Calculated properties

[DFT-PBE] A-site-ordered perovskite Mn4Cu3CaO12: formation enthalpy = -1.52 eV per atom
[DFT (r2SCAN)] InHF2 (P4/mmm, No. 123): calculated minimum direct energy gap = 2.854 eV
[MACE-MPA-0 (machine-learned potential)] B-phase VO2: average volume per atom = 12.0 Å³ per atom [measured: volume 11.42 Å³/atom (diffraction)]
[DFT (LDA)] Re2Se3Te (P3m1, No. 156): net magnetic moment μ = 0.00 μB/atom
[DFT-PBEsol] Sn3S4Se2, ultrathin sheet: m_h* (harmonic average over directions) = 0.473 m_0
[DFT (LDA)] InGa2B3As6 (P3m1, No. 156): density of electronic states g(E) within roughly 0.4 eV on either side of the Fermi level = 0.394 states/eV per atom
[vdW-DF-C09] body-centered tetragonal ZnO: energy difference ΔE with respect to the zincblende phase = 48.85 meV/atom
[DFT-PBE] SnGe7 (Pmm2, No. 25) (remark: doubtful): density of electronic states g(E) within roughly 0.2 eV on either side of the Fermi level = 0.045 states/eV per atom